First-principles data

Formula	Symmetry	Case	experiment	Functional	Volume [Å³ per atom]
Sr2PdO3	Immm	+2.4% biaxial strain in the (001) plane	unstrained Sr2PdO3 (Immm): volume = 15.05 Å³/atom (diffraction)	PET-OMat-S (machine-learned potential)	16